{"compound": "B4 zinc(II) oxide", "system": "uniaxial ε_[0001] = +2.4%, ε⊥ = 0", "method": "r2SCAN", "computed direct band gap [eV]": 1.169, "measured": "unstrained ZnO (P63mc): band gap = 3.28 eV (powder, 300 K, photoluminescence)"}
{"compound": "rhombohedral ScSb3Se4Te2", "space_group": "R3m, no. 160", "system": "biaxially strained by +1% in the (0001) plane", "method": "r2SCAN", "computed direct band gap [eV]": 0.503}
{"compound": "tetragonal Nb2YLaO8", "space_group": "I-4, no. 82", "method": "PBE", "computed direct band gap [eV]": 4.032}
{"compound": "trigonal HfSiC2", "space_group": "P3m1, no. 156", "system": "biaxially strained by -1.5% in the (11-20) plane", "method": "GW (G₀W₀@PBE)", "computed direct band gap [eV]": 1.345}
{"compound": "PbMgO2", "system": "freestanding sheet, under an in-plane biaxial strain of -3%", "method": "PBE0@PBE", "computed direct band gap [eV]": 5.048}
{"compound": "tetragonal CdSnO2", "space_group": "P4mm, no. 99", "system": "in the SnZnO2 lattice", "method": "PBE0@PBE", "computed direct band gap [eV]": 2.139}
{"compound": "monoclinic Al3In2Sc2N7", "space_group": "Cm, no. 8", "system": "(001) in-plane biaxial strain of -2.25%, no out-of-plane cell relaxation", "method": "PBEsol", "computed direct band gap [eV]": 2.659}
{"compound": "Ru2GeSi", "space_group": "P21", "system": "-0.75% uniaxial strain along [010]", "method": "HSE06", "remark": "doubtful: the step to a band edge, which was taken from another method's bands, may not hold here", "computed direct band gap [eV]": 0.668, "measured": "unstrained RuSi0.5Ge0.5 (alloy, P213): band gap = 0.2 eV (electrical transport)"}